First-principles data

## FeCoNi (space group P3m1), ε_[0001] = +1.5%, uniaxial
SevenNet-l3i5 (machine-learned potential) results
energy relative to the unstrained cell: 2.702 meV/atom
uniaxial stress, positive in tension: 5.413 GPa

## W3MoS2Te6 (space group Pm), -3.6% uniaxial deformation along [100], cell otherwise fixed
rev-vdW-DF2 results
density of states within about 0.4 eV of the Fermi level: 0.284 states/eV per atom
energy relative to the unstrained cell: 17.21 meV/atom
uniaxial stress, positive in tension: -6.474 GPa

## VCo2NiSi2 (space group Pmn21)
SevenNet-l3i5 (machine-learned potential) results
volume: 12 Å³/atom

## SnGeO4 (space group Cmmm)
r²SCAN results
electron effective mass: 0.22 m_e

## ZrSiO4 (zirconium orthosilicate) (space group P-6m2)
HSE results
computed band gap: 6.4 eV
experiment: ZrSiO4 (amorphous): band gap = 6.0 eV

## Zr2S3Se (space group P3m1)
PET-OMat-S+D3(BJ) (machine-learned potential) results
remark: without LO-TO splitting
highest zone-center phonon: 340 cm-1

## C15 ZrV2 (space group Fd-3m), -1.2% biaxial strain in the (001) plane
PET-OMAD-S (machine-learned potential) results
volume: 16 Å³/atom
experiment: unstrained ZrV2 (Fd-3m): volume = 17.23 Å³/atom (diffraction)

## Pt2Re2S7Se (space group P3m1)
GGA-PBE results
density of states within about 0.4 eV of the Fermi level: 0.742 states/eV per atom
spin polarisation near the Fermi level: 1.55 %
largest spin moment on one atom: 0.226 μB

## MgY2S4 (space group Fd-3m), in the MgSc2S4 lattice
GGA-PBEsol results
remark: without LO-TO splitting
highest zone-center phonon: 419 cm-1

## SrTaNb2O6 (space group Amm2), -1% equibiaxial strain in (100)
r²SCAN results
volume: 13 Å³/atom

## cubic BZO, +3% equibiaxial strain in (001)
rigid-ion Morse (force field) results
lowest optical phonon at the zone centre (negative if imaginary): 121.8 cm⁻¹

## stishovite (SiO2) (space group P42/mnm)
rigid-ion Morse (force field) results
volume: 8 Å³/atom
experiment: volume = 7.76 Å³/atom (diffraction)

## In5GaP2Sb4 (space group Cm)
GGA-PBE results
shortest distance from In to its first shell of neighbours: 2.571 Å
longest distance from In to its first shell of neighbours: 2.892 Å

## Fe2CoCu (space group P2/m), +1.2% equibiaxial strain in (001)
LDA results
density of states within about 0.2 eV of the Fermi level: 0.840 states/eV per atom
mean Fermi velocity: 3.033 10⁵ m/s
spin polarisation near the Fermi level: -56.24 %
largest spin moment on one atom: 2.554 μB
energy relative to the unstrained cell: 4.175 meV/atom
mean in-plane stress, positive in tension: 4.863 GPa

## Ta7NbC8 (space group C2/m), +1% equibiaxial strain in (001)
GGA-PBE results
longest distance from Nb to its first shell of neighbours: 2.264 Å
strain normal to the (001) plane: -0.656 %

## rhombohedral BiAlO3
MACE-MPA-0 (machine-learned potential) results
volume: 12 Å³/atom